{"formula": "Cd6Si2As5Cl5", "sg": "C2, No. 5", "xc": "HSE06", "theoretical E_g [eV]": 1.76}
{"formula": "Fr3K2CuSb2", "sg": "R-3m", "xc": "r2SCAN+rVV10", "theoretical E_g [eV]": 1.25}
{"formula": "In2Te2Se", "sg": "Cc", "xc": "HSE06", "theoretical E_g [eV]": 1.69}
{"formula": "Mg11Ga18S36", "sg": "P1, No. 1", "xc": "HSE06", "theoretical E_g [eV]": 3.67}
{"formula": "LaAsN2", "sg": "P21/c, No. 14", "xc": "HSE06", "theoretical E_g [eV]": 1.70}
{"formula": "ordered Hg0.2Cd0.8Te", "sg": "R3m, No. 160", "xc": "r2SCAN+rVV10", "theoretical E_g [eV]": 0.62, "lab value": "Hg0.2Cd0.8Te (alloy, F-43m): band gap = 1.05 eV (300 K, optical transmission)"}
{"formula": "Sc2Ta2Ni2Pt3", "sg": "I4/mmm, No. 139", "xc": "r2SCAN", "theoretical E_g [eV]": 0.00}
{"formula": "Ga2Mo3O12", "sg": "Pbcn, No. 60", "xc": "HSE06", "theoretical E_g [eV]": 5.43}
{"formula": "TiSi11N16", "sg": "Pm", "xc": "HSE06", "theoretical E_g [eV]": 4.07}
{"formula": "Sr4CuSbTe3", "sg": "P63/mmc, No. 194", "xc": "an optimally tuned hybrid with spin-orbit coupling", "theoretical E_g [eV]": 1.30}
{"formula": "SnAs2O7", "sg": "C2", "xc": "DD-r2SCANH with spin-orbit coupling", "theoretical E_g [eV]": 6.20}
{"formula": "Bi5NiPd10Te7", "sg": "P3m1, No. 156", "xc": "r2SCAN", "theoretical E_g [eV]": 0.00}
{"formula": "Ti3Ir2C2", "sg": "R-3m, No. 166", "xc": "r2SCAN", "theoretical E_g [eV]": 0.00}
{"formula": "Li2FeAlO4", "sg": "C2221, No. 20", "xc": "r2SCANh", "theoretical E_g [eV]": 4.20}
{"formula": "Zn8Ga2O11", "sg": "P-3m1, No. 164", "xc": "r2SCAN", "theoretical E_g [eV]": 0.52}
{"formula": "Bi4Nb10TcTeO36", "sg": "P1", "xc": "HSE06", "theoretical E_g [eV]": 2.75}
{"formula": "NaSr2InAs2Te", "sg": "C2/m, No. 12", "xc": "HSE06", "theoretical E_g [eV]": 1.05}
{"formula": "Ag2SiTe3", "sg": "Cmc21", "xc": "HSE06", "theoretical E_g [eV]": 1.30}
{"formula": "K5NaLiAl3Ge2O12", "sg": "P1", "xc": "HSE06", "theoretical E_g [eV]": 4.84}
{"formula": "Tl3LuInAlCl18", "sg": "P21212, No. 18", "xc": "HSE06", "theoretical E_g [eV]": 2.49}
{"formula": "Ni5CuZn2N", "sg": "P4/mmm, No. 123", "xc": "r2SCAN", "theoretical E_g [eV]": 0.00}
{"formula": "BiZn2O3(OH)3", "sg": "P21/m, No. 11", "xc": "r2SCAN+rVV10", "theoretical E_g [eV]": 1.39}
{"formula": "Cs3ErAs2", "sg": "Ia-3", "xc": "HSE06", "remark": "4f levels left out", "theoretical E_g [eV]": 1.86}
{"formula": "KNaAc2N4H4", "sg": "Cm", "xc": "DD-r2SCANH with spin-orbit coupling", "theoretical E_g [eV]": 3.53}